- amorphous In-Ga-Zn oxide (In:Ga:Zn = 2:1:1), Zn atom (bonded to 4 O at 1.91 to 2.05 Å), defect-free, quenched sample 4: r2SCAN (remark: such values missed their lab check; a learned potential made the glass) quadrupole coupling C_Q of ⁶⁷Zn 31.4 MHz, field-gradient asymmetry η 0.62
- TaPd [P4/nmm], relaxed using the r2SCAN functional: HSE06 ballistic conductance per area (across the (001) plane) 0.380 ×10¹⁵ S/m², ballistic conductance per area (across the (100) plane) 0.679 ×10¹⁵ S/m², ballistic conductance per area (across the (110) plane) 0.645 ×10¹⁵ S/m², ballistic conductance per area (across the (101) plane) 0.619 ×10¹⁵ S/m², ballistic conductance per area (across the (111) plane) 0.623 ×10¹⁵ S/m²
- bare Mo(110), surface Mo atom (bonded to 10 Mo, and to 2 Si of the adsorbate; 0.2 Å above the adsorbate-free surface's top heavy atom) beside the adsorbed product of the step Si2H6 → SiH3* + SiH3*, coverage 0.89 per nm²: RPBE ΔSCF on r²SCAN+rVV10 geometries (remark: its lab check passed, but had no case like this; the product may have lower forms) core-level Mo 3d5/2 binding energy (from the Fermi level, calibrated to one measured line) 227.71 eV, core-level Mo 3d5/2 binding-energy shift (relative to the substrate's own line) -0.19 eV
- clean NiAl(110) surface, C atom (bonded to 3 H and C; 3.7 Å above the adsorbate-free surface's top heavy atom) of intact adsorbed iPrOH, adsorption density 1.08 nm⁻²: PBEsol ΔSCF on r²SCAN+rVV10 geometries (remark: not checked against measurements; the hole is probably overscreened in this small cell) core-level C 1s binding-energy shift (relative to C bonded to 3 H and C in gaseous iPrOH, after adding the adsorbate-free surface's work function) -0.51 eV
- amorphous In-Ga oxide (In:Ga = 3:1), In atom (bonded to 6 O; 2.74 Å from the defect) at an O vacancy holding two H (charge +2; as one H on metal and a hydroxyl; the missing O was bonded to 1 In and 2 Ga; nearest metals In at 1.8 Å, Ga at 1.8 Å, Ga at 2.7 Å, Ga at 2.9 Å and Ga at 3.5 Å): HSE06 on r²SCAN geometries (remark: such values missed their lab check, which had only other elements; a learned potential made the glass) quadrupole coupling C_Q of ¹¹⁵In -167 MHz
- Ga-Zn-O in the amorphous phase (Ga:Zn at. ratio 2:1), Zn atom (bonded to 4 O; 2.81 Å from the defect) at interstitial H (charge +1; as a hydroxyl; nearest metals Ga at 2.4 Å, Ga at 2.5 Å, Zn at 2.8 Å, Zn at 2.9 Å and Zn at 3.3 Å): r2SCAN (remark: such values missed their lab check; a learned potential made the glass; includes a lasting rearrangement of the glass) quadrupole coupling C_Q of ⁶⁷Zn -38.9 MHz, field-gradient asymmetry η 0.50
- Ni–Tc pair (neutral atoms, isolated), lowest electronic state found, head-on collision, vs. center-of-mass energy: scalar-relativistic CCSD(T) (remark: not checked against measurements) distance of closest approach (at 1000 eV) 0.603 Å, distance of closest approach (at 3000 eV) 0.4268 Å
- aqueous [Ga(C₂H₆O₇P₂)(H₂O)₄]⁺ ion, octahedral, singlet, ligand bound by 2 phosphoryl O, protonated at alcohol O and phosphoryl O ×2; ligand, in any protonation state: 1-hydroxyethane-1,1-diphosphonate: ωB97M-V/SMD//B3LYP-D4 with no outer waters Wiberg bond order from Ga to the ligand's phosphoryl O 0.47, lowest Wiberg bond order from Ga to water 0.38, highest Wiberg bond order from Ga to water 0.39
- copper [Fm3̄m], Zr-H pair (Zr on Cu's site and interstitial H), separated by 4.07 Å, 1 host atom adjacent to both, 6 Cu around H, 108-site supercell: PBEsol on rescaled r²SCAN geometries (remark: not checked against measurements) binding energy (positive if they attract) 0.016 eV
- CCH₂CHC* → CCHCHC* + H* on Ir(111): harmonic transition-state theory on RPBE//rev-vdW-DF2 log10 of the forward rate constant in s⁻¹ (200 °C) 4.5, log10 of the forward rate constant in s⁻¹ (300 °C) 6.0, log10 of the forward rate constant in s⁻¹ (400 °C) 7.0, log10 of the backward rate constant in s⁻¹ (300 °C, per site at unit coverages) 4.6
- amorphous InGaZnO_x (In/Ga/Zn molar ratio 3/1/2), O atom (bonded to 1 In, 1 Ga and 2 Zn; 3.56 Å from the defect) at interstitial H (charge -1; as a hydroxyl; nearest metals Ga at 2.4 Å, In at 2.6 Å, Zn at 2.7 Å, In at 2.7 Å and In at 2.9 Å): HSE06 on r²SCAN geometries (remark: such values missed their lab check; a learned potential made the glass; metals trap two of the electrons, and in HSE06 such forms are almost never as stable as charge +1; includes a lasting rearrangement of the glass) quadrupole coupling C_Q of ¹⁷O -2.09 MHz
- pentaniobium trisilicide [I4/mcm]: rev-vdW-DF2 volume 16 Å³/atom; vs expt.: volume = 15.91 Å³/atom (diffraction)
- missing O atom near the interface of amorphous Al₂O₃ with amorphous InGaZn₄O₇, mixed In/Zn coordination (2 In, 2 Zn), 1.4 Å inside a-InGaZn₄O₇ from interface 2: TASK (remark: one site in one model; shallow levels aren't counted; a lower structure may be missing) stable charge with the Fermi level at the VBM of amorphous InGaZn4O7 2 e, stable charge with the Fermi level at the CBM of amorphous InGaZn4O7 0.00 e
- F–Te pair (neutral atoms, isolated), spin-polarized (unrestricted), lowest state found: scalar-relativistic r²SCAN expectation value of S² (0.5 Å apart) 0.76, expectation value of S² (0.6 Å apart) 0.76, expectation value of S² (0.7 Å apart) 0.76, expectation value of S² (0.8 Å apart) 0.75, expectation value of S² (0.9 Å apart) 0.76, expectation value of S² (1 Å apart) 0.76
- aqueous etch step in which acetic acid breaks the Si-O bond of the SiO₂ model cluster Si(OH)₃-OSi(OH)₃, 3 additional explicit water molecules, 1 M etchant, associative mechanism: ωB97M-V/SMD//B3LYP-D4 (remark: this method missed its lab check) electronic energy of the product complex relative to the separated reactants -30.3 kJ/mol
- aqueous [HfCl3(OH)3]²⁻, octahedral, singlet: ωB97M-V/SMD//B3LYP-D4 with no outer waters HOMO energy -9.527 eV, LUMO energy (may be a diffuse state) 0.725 eV, continuum solvation energy -755.9 kJ/mol, dipole moment (about the center of mass) 1.88 D
- Al_N in a stack of (010)-oriented m-ZrO₂ between (001)-oriented TiN electrodes, distance 2.4 Å to the electrode's outermost atomic plane, interface 1, bonds to 5 Ti, 9.2×10¹³ cm⁻²: r2SCAN (remark: one site in one model; the defect moves or rebonds away from this site; includes another atom's leaving its site; includes a wider rearrangement of the stack; not checked against measurements) formation energy at the electrode's Fermi level (against fcc Al and N2 molecules) 2.89 eV
- amorphous In-Ga-Zn oxide (In:Ga:Zn = 10:1:1), O atom (bonded to 3 In and 1 Zn; 3.36 Å from the defect) at interstitial H (charge -1; as a hydroxyl; nearest metals In at 2.6 Å, Ga at 2.7 Å, In at 2.7 Å, In at 3.1 Å and Zn at 3.2 Å): HSE06 on r²SCAN geometries (remark: such values missed their lab check; a learned potential made the glass; metals trap two of the electrons, and in HSE06 such forms are almost never as stable as charge +1; includes a lasting rearrangement of the glass) quadrupole coupling C_Q of ¹⁷O 2.84 MHz
- gas-phase electron-impact dissociative ionization e + Bi(OH)₃ → Bi(OH)₂⁺ + OH + 2e: ωB97M-V//ωB97X-D3(BJ) (remark: not checked against measurements) thermochemical threshold energy at 0 K 10.88 eV
- reaction Ru(Me-amd)* + O* → Ru(CH3NC(CH3)NCH2)* + OH* on Ru(0001), Me-amd: N,N'-dimethylacetamidinate: harmonic transition-state theory on r²SCAN+rVV10//rev-vdW-DF2 (remark: the same calculation in rev-vdW-DF2 missed its lab check on barriers; the barrier may be too low, as DFT didn't follow the whole path) log10 of the forward rate constant in s⁻¹ (200 °C, per site at unit coverages) -4.3, log10 of the forward rate constant in s⁻¹ (300 °C, per site at unit coverages) -1.0, log10 of the forward rate constant in s⁻¹ (400 °C, per site at unit coverages) 1.3, log10 of the backward rate constant in s⁻¹ (300 °C, per site at unit coverages) 0.3
- In-Zn-O in the amorphous phase (In:Zn at. ratio 1:1), In atom (bonded to 6 O; to 5 O without the defect; 2.78 Å from the defect) at an O vacancy holding two H (charge +2; as one H on metal and a hydroxyl; the missing O was bonded to 4 In; nearest metals In at 2.0 Å, In at 2.1 Å, In at 2.4 Å, In at 2.6 Å and In at 3.5 Å): r2SCAN (remark: such values missed their lab check, which had only other elements; a learned potential made the glass) quadrupole coupling C_Q of ¹¹⁵In 286 MHz, field-gradient asymmetry η 0.39
- polar orthorhombic (Pca21) ZrO₂ with Ga on 12.5% of the cation sites and compensating vacancies on 3.12% of the O sites, stress-free, one Zr₂₈Ga₄O₆₂ SQS, homogeneous ferroelectric reversal along the tetragonal-mediated path: HSE06 on r²SCAN+rVV10 geometries (remark: not checked against measurements; the polar phase is strongly distorted; the reversed state isn't stable) barrier to reach the tetragonal phase 4.2 meV per formula unit
- bare (100) face of TiN vs. amorphous SiO₂ with 4.1 OH per nm², initial uptake of WF6 after the inhibitor bis(dimethylamino)dimethylsilane (100 Pa; a layer with a one-molecule gap in each cell wherever it stays), at 10 Pa precursor: transition-state theory on r²SCAN+rVV10 (no better than guessing on published processes) (remark: this method missed its lab check on sticking probabilities; first steps on ideal surfaces, not a film's selectivity; one patch of a glass that a learned potential made; the slab has a lower form; this approach missed its lab check on selectivity) log10 of the uptake rate on TiN(100) over that on SiO2 (250 °C) 8.8
- gas-phase reaction Al(CH3CH(CH2)CH3)2(iPr-amd) → Al(CH3CH(CH3)NC(CH3)NCHCH3)(CH3CH(CH2)CH3)2 + CH3, iPr-amd: N,N'-diisopropylacetamidinate: a collision-limit estimate on r²SCAN-D4//PBE0-D3(BJ) with Lindemann falloff (remark: not checked against measurements) log10 of an upper bound on the rate constant in s⁻¹ (300 °C, in 100 Pa of N2) -5.9